Computed values

| Compound | Space group | Functional | Volume [Å3/atom] | experiment |
|---|---|---|---|---|
| M-niobium(V) oxide | No. 139 | r2SCAN meta-GGA | 14 | volume 14.29 Å³/atom (diffraction) |
| mercury(II) oxide | No. 15 | r2SCAN+rVV10 | 16 | HgO (Imm2): volume 16.13 Å³/atom (diffraction) |
| lithium hydrogen selenide | No. 40 | r2SCAN meta-GGA | 18 | - |
| BaGa2Se4 | Cccm | r2SCAN meta-GGA | 29 | - |
| ZnSe2O4 | No. 14 | r2SCAN+rVV10 | 13 | - |
| Tl12V4As2O21 | No. 162 | r2SCAN meta-GGA | 18 | - |
| RbCd4SnAs2 | No. 166 | DFT (PBEsol) | 27 | - |
| Li2CuAs | No. 216 | r2SCAN meta-GGA | 13 | - |
| Y2CdS4 thiospinel | - | r2SCAN meta-GGA | 25 | - |
| LiCl | P63mc | r2SCAN+rVV10 | 20 | LiCl (Fm-3m): volume 17.00 Å³/atom (diffraction) |
| sulfur monochloride | No. 41 | r2SCAN+rVV10 | 26 | - |
| Li(NH3)I | No. 36 | rev-vdW-DF2 | 16 | - |
| SrAu2Al2 | No. 129 | r2SCAN meta-GGA | 21 | - |
| TiS | P63/mmc | r2SCAN meta-GGA | 15 | volume 15.18 Å³/atom (diffraction) |
| RbLiIBr | Cmcm | r2SCAN meta-GGA | 35 | - |
| PdGe2Se4 | No. 10 | r2SCAN+rVV10 | 25 | - |